Simulation summary

Crystal, Space group, Functional, Remark, Atomic volume [A^3/atom], experiment
As4V, C2/c, PBEsol, -, 19, -
FeB-type MnB, Pnma, PET-OMat-S (machine-learned potential), -, 8, volume = 8.58 Å³/atom (diffraction)
CuNiSe8Zn4, F-43m, r2SCAN, -, 20, -
FePdNi2B2, Fmm2, SevenNet-l3i5 (machine-learned potential), -, 10, -
Ti3Pb, Cmcm, r2SCAN, -, 18, -
Ag2AsIn4PTe4, C222, PBEsol, doubtful: it relaxed to a cell whose proportions differ from the given one's by over 8%, 31, -
lanthanum scandate (LaScO3), P-6m2, HSE06, -, 19, LaScO3 (Pnma): volume = 13.31 Å³/atom (diffraction)
IrMgRuSn, F-43m, PET-OMat-S (machine-learned potential), -, 16, -
AgGdSi, P-62m, PBEsol, -, 20, -
tantalum(V) oxide (Ta2O5), C2/m, r2SCAN, doubtful: it relaxed to a cell whose proportions differ from the given one's by over 8%, 17, Ta2O5 (Pmmm): volume = 12.73 Å³/atom (diffraction)
CdMg2Te5Zn2, I-4m2, PBEsol, -, 31, -
Ni5Ta, Cmmm, PET-OMat-S (machine-learned potential), -, 12, -
InLaRu, P-62m, PBEsol, -, 22, -
AlNbNi4, F-43m, r²SCAN+rVV10, -, 12, -
S2SeTe5V2W2, Cm, r²SCAN+D3(BJ), -, 23, -
Mo3Ti, Fm-3m, PET-OMAD-S (machine-learned potential), -, 15, -
C7Sn, P-43m, MACE-MPA-0 (machine-learned potential), -, 8, -
ordered HgSe0.25S0.75, Cm, LDA, -, 26, -
AlGa2InMn2, Amm2, r2SCAN, doubtful, 18, -
Ga2In2SeTe3, Cm, PBEsol, -, 26, -
BeHgS2, Pna21, PBEsol, -, 19, -
Mg2SnGe3O6, Cm, PBEsol, -, 15, -
Ca2O5STi2, Fmm2, r2SCAN, -, 14, -
Mo2Ta, Fd-3m, r²SCAN+SOC, -, 17, -